Simulation summary

| Formula | Symmetry | System | Functional | Remark | Result | lab value |
|---|---|---|---|---|---|---|
| LaYInGa | F-43m | (110) surface, 7.9 Å film | DFT-r2SCAN | - | D(E) averaged from about 0.2 eV below to about 0.2 eV above EF 1.118 states/eV per atom | - |
| Co2PdSi2 | P4/mbm | Bi substituting for Si, 1 in 12 | DFT-r2SCAN | - | D(E) averaged from about 0.4 eV below to about 0.4 eV above EF 0.521 states/eV per atom | - |
| TiSi3C4 | P3m1, No. 156 | Ta dopant on a Ti site (site 2 of 2), 25% Ta | DFT-r2SCAN | doubtful | total magnetic moment per cell 0.469 μ_B; max. atomic spin moment ms 0.094 μ_B | - |
| Hf2TiS5Se | - | neutral S vacancy (site 3 of 5) in a sheet, 27-atom cell | DFT-HSE06 | - | ionisation energy 5.7 eV | - |
| indium monotelluride (InTe) | I4/mcm, No. 140 | (101) slab, 5.4 Å film | MS2 | - | conduction band minimum below the vacuum level 4.1 eV | - |
| Zr2NiZn3 | - | (10-10) film, about 9 Å thick (on the ordered crystal's own axes), with Li for the outermost Zn | BEEF-vdW | - | theoretical Eg 0.0 eV | - |
| Cu3ScAl2SiSe8 | P-4 | - | DFT-PBEsol | - | orientationally averaged effective hole mass (harmonic average) 0.939 m_0; alloy formation enthalpy from the P-4 parent compounds Cu3Sc3SiSe8 and Cu3Al3SiSe8 4.043 meV atom⁻¹ | - |
| Rb2Cu2TiS4 | P42/mcm, No. 132 | - | HISS | - | theoretical maximum bandgap in the neighbourhood of the Fermi energy 2.949 eV; theoretical energy gap between occupied and unoccupied states 2.949 eV | band gap 2.19 eV (optical absorption) |
| Ca2MgZn3 | P63/mmc, No. 194 | neutral Zn on the Ca site, 36-atom cell | DFT-HSE06 | - | D(E) averaged from about 0.4 eV below to about 0.4 eV above EF 0.427 states/eV per atom | - |
| Y2Co4GaGe3 | C222, No. 21 | Sn dopant on a Ge site (4-fold site), 1 in 9 | DFT-r2SCAN | - | D(E) averaged from about 0.4 eV below to about 0.4 eV above EF 0.737 states/eV per atom | - |
| Hf4Ir3Cu | I4/mmm, No. 139 | Zr dopant on a Hf site, 12.5% Zr | DFT-HSE06 | - | D(E) averaged from about 0.4 eV below to about 0.4 eV above EF 0.418 states/eV per atom | - |
| ZrPtSe2Te2 | Cm, No. 8 | two-dimensional crystal, 2 layers | HSE06+D3(BJ) | - | theoretical Eg (direct) 0.902 eV | - |